According to GGA-PBEsol, ZrN (zirconium nitride) [P63/mmc] (biaxially strained by +1.5% in the (0001) plane) has an average volume per atom of 12.1 Å³ per atom. Measurements on unstrained ZrN (Fm-3m) find a volume of 11.99 Å³/atom (diffraction). At the GGA-PBE level, YLuF6 [P2/m] shows an average volume per atom of 14.6 Å³ per atom. At the PBE+D3(BJ) level, MoWZr2S8 [P3m1] (+0.75% uniaxial strain parallel to [1-100]) shows an average volume per atom of 19.4 Å³ per atom. According to GGA-PBEsol, Ti3WSi2Ge2 [Pm] (biaxially strained by -2.4% in the (001) plane) has an average volume per atom of 14.6 Å³ per atom. At the GGA-PBEsol level, AgSc2KO4 [C2/m] shows an average volume per atom of 13.1 Å³ per atom. At the MACE-MPA-0 (machine-learned potential) level, Sn4Cu2AuCo [P2/m] (biaxially strained by -2% in the (001) plane) shows an average volume per atom of 19.5 Å³ per atom. At the r²SCAN level, YNbO4 [P2/c] shows an average volume per atom of 12.2 Å³ per atom. Measurements on YNbO4 (C2/c) find a volume of 12.36 Å³/atom (diffraction). At the SevenNet-l3i5 (machine-learned potential) level, NbTaCuNaO6 [R3] shows an average volume per atom of 11.8 Å³ per atom.